compound & space group & case & experiment & functional & remark & result \\
\hline
CrNi3Al2 & Cmmm & spins up-up-down & - & OFR2 & doubtful & energy relative to the ferromagnetically initialized state 99.73 meV per Cr atom \\
trigonal Al$_{3}$Ga$_{5}$Se$_{7}$S & P3m1 & +3% shear deformation between [11$\bar{2}$0] and [0001] & - & rev-vdW-DF2 & - & electron effective mass m* 0.20 m_0 \\
hexagonal SiO$_{2}$ & P6$_{2}$22 & +2.4% uniaxial strain parallel to [0001] & unstrained SiO2 (P42/mnm): optical gap 8.75 eV (single crystal, 290 K, optical absorption threshold) & PBEsol & - & calculated smallest direct gap 5.604 eV \\
monoclinic Pt$_{3}$Si & - & (001)-plane biaxial strain: +1.5%, cell clamped out of plane & - & HSE06 & - & calculated band-gap energy 0.00 eV \\
rhombohedral ScAuO$_{2}$ & R$\bar{3}$m & - & - & HSE06 & - & formation energy per atom -2.33 eV/atom \\
cubic PdMn$_{2}$Cr & Fm$\bar{3}$m & - & - & MS-B86bl & - & formation energy per atom 0.22 eV/atom \\
tetragonal PdIr & I4$_{1}$/amd & constrained to the IrNi lattice & - & HSE06 & - & density of states within about 0.2 eV of the Fermi energy 0.647 states/eV per atom; mean Fermi speed 6.137 10⁵ m/s; VRH shear modulus G 223.3 GPa; VRH-averaged elastic modulus E 595.8 GPa; elastic stiffness constant C$_{11}$ 806.6 GPa; elastic stiffness constant C$_{12}$ 564.6 GPa \\
orthorhombic MoTi$_{4}$Si$_{3}$ & Cmmm & - & - & LAK & doubtful: it includes the strain energy of another functional's geometry & formation energy per atom -0.47 eV/atom \\
tetragonal Pd$_{4}$Mo & I4/m & (001) biaxial strain, ε = +2% & - & MEAM (force field) & - & volume 15.0 Å3/atom \\
monoclinic Ta$_{2}$Zr$_{2}$C$_{3}$ & C2/m & - & - & PET-OMat-S (machine-learned potential) & - & VRH shear modulus G 128.7 GPa; VRH-averaged elastic modulus E 316.0 GPa; VRH Poisson's ratio 0.228; longitudinal wave velocity of the polycrystalline aggregate 6.028 km/s; shear sound speed (polycrystalline) 3.579 km/s; Debye temperature derived from elastic moduli 493.1 K \\
monoclinic PdLa$_{4}$O$_{7}$ & C2/m & - & volume 15.51 Å³/atom (diffraction) & PET-OMAD-S (machine-learned potential) & - & volume 15.3 Å3/atom \\
orthorhombic PdHf & Pmma & - & - & OFR2 & - & density of states within about 0.4 eV of the Fermi energy 0.855 states/eV per atom \\
cubic FeNaRb$_{2}$Br$_{6}$ & Fm$\bar{3}$m & - & - & HSE06 & not the ground state; doubtful: the result may have an error that comes from the set-up or the analysis & electron effective mass m* 0.81 m_0 \\
C7H4BrNS & P2_1 & at 4.5 GPa & - & GW (G0W0@PBEsol) & - & calculated band-gap energy 3.62 eV \\
DyCuPb & P4/nmm & - & - & PET-OMat-S (machine-learned potential) & - & energy relative to the F$\bar{4}$3m ordering 333.8 meV/atom \\
HgCu8 & I4/mmm & - & - & r2SCAN & - & volume 12.5 Å3/atom \\
monoclinic Y$_{4}$PSe$_{2}$S & P2/m & - & - & MACE-MPA-0 (machine-learned potential) & - & lowest optical-branch frequency at the BZ center (negative for an imaginary mode) 87.66 cm-1 \\
triclinic ScInBrI$_{3}$ & P1 & - & - & r2SCAN0+SOC & - & calculated band-gap energy 3.35 eV \\
La4Ni8AgPdSb6 & I-42m & - & - & r2SCAN & - & density of states within about 0.4 eV of the Fermi energy 0.584 states/eV per atom \\
triclinic CH$_{3}$N$_{3}$O$_{2}$S & P$\bar{1}$ & - & - & rVV10 & - & lowest optical-branch frequency at the BZ center (negative for an imaginary mode) 52.44 cm-1 \\
orthorhombic Au$_{5}$Fe$_{3}$ & Cmmm & - & - & PBEsol & - & calculated band-gap energy 0.00 eV \\
Mg2HgSe3 & C2/m & - & - & PET-MAD-S 1.6 (machine-learned potential) & - & K$_{0}$ 61 GPa \\
monoclinic NbTiCr$_{2}$N$_{4}$ & P2/m & uud state & - & PBEsol & - & average distance from each atom to its closest neighbor 2.066 angstrom \\
LiZnAs & P63mc & - & - & PET-OMat-S (machine-learned potential) & - & volume 17.1 Å3/atom \\
monoclinic C$_{10}$H$_{9}$NO$_{2}$ & P2$_{1}$ & - & volume 9.85 Å³/atom (294 K, diffraction) & BEEF-vdW & - & volume 10.5 Å3/atom \\
trigonal ZrTh$_{2}$O$_{6}$ & P$\bar{3}$m1 & - & - & PBEsol & - & elastic stiffness constant C$_{33}$ 312.4 GPa; elastic stiffness constant C$_{44}$ 122.1 GPa; VRH Poisson's ratio 0.302; longitudinal wave velocity of the polycrystalline aggregate 6.106 km/s; shear sound speed (polycrystalline) 3.251 km/s; Debye temperature derived from elastic moduli 457.8 K \\
Zn4TeSSe2 & Cm & -1.2% uniaxial strain along [010] & - & HSE06@PBE & - & calculated smallest direct gap 1.700 eV \\
orthorhombic Cd$_{3}$Mg$_{2}$SSe$_{4}$ & Imm2 & - & - & PET-MAD-S 1.6+D3(BJ) (machine-learned potential) & - & volume 26.6 Å3/atom \\
triclinic C$_{4}$H$_{6}$N$_{4}$O$_{3}$Te$_{2}$ & P$\bar{1}$ & - & - & r2SCAN+D3(BJ) & - & direction-averaged hole mass m$_{h}$ (harmonic mean) 2.562 m_0 \\
rhombohedral Mn$_{3}$MoHf$_{2}$ & R$\bar{3}$m & - & - & r2SCAN+SOC & doubtful & net magnetization 0.66 μB per atom \\
CH6BF4N3 & R3m & at 2 GPa & CH6BF4N3 (R3m) at ambient pressure: volume 9.73 Å³/atom (diffraction) & rVV10 & - & volume 8.2 Å3/atom \\
monoclinic GaAuNa$_{2}$F$_{6}$ & C2/m & (100) biaxial strain, ε = +1% & - & SOGGA11 & - & calculated smallest direct gap 3.769 eV \\